First-principles data

Within r2SCAN meta-GGA, monoclinic RhBa₄AsBrCl (space group P2/m, No. 10) ([010] axis strained by +2%, remaining dimensions unchanged) is found to have a lowest optical phonon at the zone centre (negative if imaginary) of 21.96 cm⁻¹.
Within GGA-PBEsol, D0a Ni₃Ta is found to have a lowest optical phonon at the zone centre (negative if imaginary) of 111.0 cm⁻¹.
KYIn2I6 (space group R3) was studied in BEEF-vdW, where its volume equals 50 Å³ per atom.
tetragonal Cs₂SeCl₄Br₂ (space group I4/mmm, No. 139) (biaxially strained by -1.5% in the (001) plane) was studied in TASK, where its calculated band gap equals 2.8 eV.
Within PET-OMAD-S+D3(BJ) (machine-learned potential), tetragonal ordered GaAs₀.₆Sb₀.₄ (space group I-4m2, No. 119) is found to have a formation energy of -0.2 eV per atom.
Within HSE06 hybrid DFT, monoclinic ordered Hg₀.₇₅Zn₀.₂₅Te (space group Pm, No. 6) (ε_[100] = -2.4%, uniaxial) is found to have a calculated band gap of 0.5 eV.
Within GGA-PBEsol, CdZn5S3Te3 (space group P3m1) is found to have a volume of 24 Å³ per atom.
tetragonal Co₂YP₂ (space group I4/mmm, No. 139) (biaxially strained by -0.8% in the (100) plane) was studied in r2SCAN meta-GGA (remark: without LO-TO splitting), where its highest zone-center phonon equals 398 cm⁻¹.
monoclinic ordered ZnTe₀.₅Se₀.₅ (space group Cm, No. 8) (biaxially strained by +1.6% in the (001) plane) was studied in HSE06 hybrid DFT, where its calculated band gap equals 2.1 eV. In experiments on unstrained ZnTe0.5Se0.5 (alloy, F-43m), the band gap is 2.12 eV.
Within HSE06 hybrid DFT, rhombohedral Ga₂InSbN₄ (space group R3m, No. 160) is found to have a lowest optical phonon at the zone centre (negative if imaginary) of -66.75 cm⁻¹.
Within r2SCAN meta-GGA, monoclinic Pb₄SnSeTe₄ (space group C2/m, No. 12) ([001] axis strained by +2%, remaining dimensions unchanged) is found to have an energy relative to the unstrained cell of 2.635 meV/atom and a uniaxial stress, positive in tension of 1.262 GPa.
Within MACE-MPA-0 (machine-learned potential), triclinic SnBa₄Ge₃O₁₂ (space group P1, No. 1) is found to have a bulk modulus of 47 GPa.
Within WC, cooperite (PtS) (ε_[100] = -1.5%, uniaxial) is found to have an energy relative to the unstrained cell of 2.095 meV/atom and a uniaxial stress, positive in tension of -2.243 GPa.
tetragonal CdMg₅O₆ (space group P4/mmm, No. 123) (in the Mg₅ZnO₆ lattice) was studied in HSE06 hybrid DFT, where its calculated band gap equals 3.3 eV.
Ga2SeTe2 (space group R-3m) was studied in r2SCAN+rVV10 (remark: doubtful: it relaxed to a cell whose proportions differ from the given one's by over 8%), where its lowest optical phonon at the zone centre (negative if imaginary) equals -102.4 cm⁻¹.
Within PBEsol+DMFT, cubic GaAgTi₂ (space group Fm-3m, No. 225) (in the Sc₂AgGa lattice) is found to have a largest lasting moment of a d shell in the paramagnet of 0.564 μB, a largest instantaneous moment of a d shell of 1.756 μB and a mass enhancement of the quasiparticles of 1.659.
Within r2SCAN meta-GGA, monoclinic WNb₃Ta₂ (space group Cm, No. 8) is found to have a mean distance from Ta to its 8 nearest neighbours of 2.842 Å and a mean distance from Nb to its 8 nearest neighbours of 2.850 Å.
cubic ThCaF₆ (space group Fm-3m, No. 225) was studied in PET-MAD-S 1.6 (machine-learned potential), where its bulk modulus equals 59 GPa.
tetragonal CuRhHfSi₂ (space group I-4m2, No. 119) was studied in HSE06 hybrid DFT, where its density of states within about 0.2 eV of the Fermi level equals 0.316 states/eV per atom.
Within AM05, RhZn2Ga (space group P4/mmm) is found to have a density of states within about 0.2 eV of the Fermi level of 0.385 states/eV per atom and a mean Fermi velocity of 7.799 10⁵ m/s.
tetragonal CuAg (space group P4/mmm, No. 123) was studied in EAM (force field), where its volume equals 15 Å³ per atom.
GaAl2P2Sb (space group I-4m2) (+3% biaxial strain in the (001) plane) was studied in DD-r2SCANH, where its calculated smallest direct gap equals 1.638 eV.
NiAl (space group C2/m) was studied in MEAM (force field) (remark: doubtful: it relaxed to a cell whose proportions differ from the given one's by over 8%), where its volume equals 12 Å³ per atom. As measured, NiAl (Pm-3m) has a volume of 11.96 Å³/atom (diffraction).
Within HSE06 hybrid DFT, monoclinic Mg₂C₃ (space group C2/m, No. 12) is found to have a shortest distance from C to its first shell of neighbours of 1.318 Å and a longest distance from C to its first shell of neighbours of 1.318 Å.
trigonal ZrCu₂P₂ (space group P-3m1, No. 164) was studied in LAK, where its density of states within about 0.2 eV of the Fermi level equals 0.114 states/eV per atom.
Within GGA-PBEsol, RuAl2 (space group Fddd) is found to have a volume of 14 Å³ per atom.
Within HSE06 hybrid DFT, hexagonal Ga₂Ir₃Sr (space group P6/mmm, No. 191) is found to have a volume of 18 Å³ per atom.
trigonal CGe₇ (space group P3m1, No. 156) was studied in PET-MAD-S 1.6 (machine-learned potential) (remark: without LO-TO splitting), where its highest zone-center phonon equals 634 cm⁻¹.
monoclinic Mg₃CaO₂S₂ (space group C2, No. 5) was studied in r2SCAN meta-GGA, where its lowest optical phonon at the zone centre (negative if imaginary) equals 138.7 cm⁻¹, its mean electronic relative permittivity equals 3.908 and its long-wavelength refractive index (mean over directions) equals 1.977.
Within HSE06 hybrid DFT, tetragonal GaCo₂Sc₃ (space group P4/mmm, No. 123) (ε_[001] = -2.4%, uniaxial) is found to have a volume of 17 Å³ per atom.
tetragonal CuRu₂Sc₃ (space group P4/mmm, No. 123) (in the Ti₃Ru₂Cu lattice) was studied in TPSS, where its density of states within about 0.2 eV of the Fermi level equals 0.548 states/eV per atom.
orthorhombic BiZnBr (space group Cmcm, No. 63) was studied in HSE06+D3(BJ), where its bulk modulus equals 25 GPa.